Calculations on V2Nb (P-3m1, trigonal) with PET-OMat-S (machine-learned potential) yield a lowest ω_opt(Γ) (< 0 if imaginary) of -119.0 1/cm.

Calculations on Hf2ZrS6 (P-3m1, trigonal) with DFT-PBE yield a V/N of 20.3 A^3/atom.

With TPSS, we obtain for AgNbO3 (P4/mbm, tetragonal) a calculated band gap of 0.86 eV. Measurements on AgNbO3 (Pbcm) find a band gap of 2.8 eV (polycrystal, UV-vis absorption).

Calculations on Na6GeS (P-6m2, hexagonal) with PET-OMat-S (machine-learned potential) yield a lowest ω_opt(Γ) (< 0 if imaginary) of 54.18 1/cm.